We ran HSEsol on Al2Se3 (Cc) and found that its formation energy is -1.0 eV/atom. When Al2Se3 (phase not stated) is measured, the formation enthalpy is -135 kcal/mol (298 K). We ran DFT-PBE on Be7B3O7N3 (Pmm2) and found that its formation energy is -2.2 eV/atom. When TbRhBi (P63mc) is calculated with DFT-r2SCAN, the formation energy is -0.8 eV/atom. When FrCeV2O7 (R3m) is calculated with DFT-r2SCAN, the formation energy is -2.9 eV/atom. When NaLiGd2O4 (P2/c) is calculated with DFT-r2SCAN, the formation energy is -3.0 eV/atom. We ran DFT-r2SCAN on PbV2O6 (Cc) (no spin) and found that its formation energy is -2.3 eV/atom. Experimentally, PbV2O6 (Pnma) has a formation enthalpy of -1842 kJ/mol (room-temperature solution calorimetry). We ran r²SCAN+rVV10 on CsHgI2Br (Pbam) (no spin) and found that its formation energy is -1.0 eV/atom. We ran r²SCAN+rVV10 on Rb2MgNiBr6 (P4/mmm) and found that its formation energy is -1.5 eV/atom.